Calculated properties

tetragonal Zr2TaAu2 [I4/mmm]; PET-MAD-S 1.6 (machine-learned potential); volume per atom: 19.5 Å3/atom
RbLiSnBrCl5 [P1]; HSE06; volume per atom: 31.4 Å3/atom
orthorhombic ZrMoSi [Pnma]; r2SCAN+SOC; volume per atom: 16.9 Å3/atom
orthorhombic LiLa2O3H [Immm]; r2SCAN; volume per atom: 12.4 Å3/atom
triclinic CaMgP2TeSe5 [P1]; HSE06+D3; volume per atom: 27.2 Å3/atom
orthorhombic ordered Ga0.5Al0.5P0.25As0.75 [Pmm2]; GAM; volume per atom: 23.3 Å3/atom
rhombohedral Sn3Cu2Ag [R-3c]; PBEsol; volume per atom: 19.7 Å3/atom
rhombohedral ordered Cs0.25K0.75AcCl4 [R-3m]; PBEsol; volume per atom: 31.0 Å3/atom
trigonal CsSnSbBr6 [P312]; PBEsol; volume per atom: 42.2 Å3/atom
monoclinic Cu2HgGeSSe3 [Cm]; PBEsol; volume per atom: 22.0 Å3/atom
tetragonal ErOs2Si2 [I4/mmm]; PBEsol; volume per atom: 16.4 Å3/atom; vs measured: volume = 16.31 Å³/atom (diffraction)
Zr2GaC [R-3m]; r2SCAN; volume per atom: 16.9 Å3/atom
orthorhombic CoCuInSb [Pmn21]; r2SCAN; volume per atom: 16.6 Å3/atom
orthorhombic Ag4Cd2SnPbTe8 [Amm2]; PBEsol; volume per atom: 33.2 Å3/atom
Nb3S [Pm-3n]; r2SCAN; volume per atom: 16.1 Å3/atom
Zr2CoRuSi2 [C2/m]; r2SCAN+rVV10; volume per atom: 15.3 Å3/atom
rhombohedral Ga13N2 [R-3m]; PBEsol; volume per atom: 19.1 Å3/atom
Pd2Au6Al [C2/m]; PBEsol; volume per atom: 16.1 Å3/atom
orthorhombic ordered Mg0.5Zn0.5Te [Pna21]; r2SCAN+D3(BJ)-ATM; volume per atom: 30.7 Å3/atom
Co6Al3Ga5 [Pm]; r2SCAN; volume per atom: 12.7 Å3/atom
MgBrAt [C2/m]; r2SCAN+D4+SOC; volume per atom: 33.0 Å3/atom
triclinic ordered Mg0.5Zn1.5GaPN4 [P1]; r2SCAN+D3(BJ)-ATM; volume per atom: 10.6 Å3/atom
monoclinic ordered Cs1.5Rb0.25K0.25AuP [Cm]; PBEsol; volume per atom: 32.3 Å3/atom
orthorhombic V2IrRh5 [Amm2]; r2SCAN; volume per atom: 13.5 Å3/atom
tetragonal MgGa2SnAs4 [I-42m]; r2SCAN; volume per atom: 25.1 Å3/atom
cubic ErAu2In [Fm-3m]; r2SCAN; volume per atom: 20.8 Å3/atom; vs measured: volume = 20.21 Å³/atom (diffraction)
Pd2Pt [P-1]; PBEsol; volume per atom: 14.7 Å3/atom
Re2SSe2Te [P-1]; PET-OMat-S+D3(BJ) (machine-learned potential); volume per atom: 20.9 Å3/atom
monoclinic NbSn2Te3SSe2 [Cm]; rVV10; volume per atom: 29.6 Å3/atom
tetragonal La2SnPbO2 [P4mm]; HISS; volume per atom: 23.7 Å3/atom
orthorhombic FeOsAl4 [Pmc21]; r2SCAN; volume per atom: 13.6 Å3/atom
rhombohedral PtAu3 [R-3m]; PBEsol; volume per atom: 16.4 Å3/atom